DFT results

| Compound | Space group | Theory | E_form [eV atom⁻¹] | observed |
|---|---|---|---|---|
| MgTi2O4 | P41212, no. 92 | DFT (r2SCAN) | -3.10 | - |
| Li2BeGeSe4 | I-4 | DFT (r2SCAN) | -0.93 | - |
| V5As3 | P63/mcm, no. 193 | DFT (r2SCAN) | -0.49 | - |
| SrLaMgRuO6 | Pc | DFT (r2SCAN) | -2.69 | - |
| half-Heusler TaCoSn | - | DFT (r2SCAN) | -0.25 | - |
| LiCaP3O9 | P-1 | r2SCAN+rVV10 | -2.67 | - |
| Na8Si7O18 | R-3m, no. 166 | DFT (r2SCAN) | -2.67 | - |
| rhodonite (MnSiO3) | P-1 | r2SCAN+U | -2.71 | formation enthalpy = -2.738 eV/atom (298 K, crystalline) |
| Tb2NiB10 | Pbam, no. 55 | DFT (r2SCAN) | -0.59 | - |
| Y2IrO6 | P21/c, no. 14 | DFT (r2SCAN) | -2.48 | - |
| BaCaTe4 | I422 | DFT (r2SCAN) | -1.28 | - |
| wollastonite-type CaGeO3 | - | DFT (r2SCAN) | -2.52 | formation enthalpy = -1280 kJ/mol (298 K, thermochemical tables) |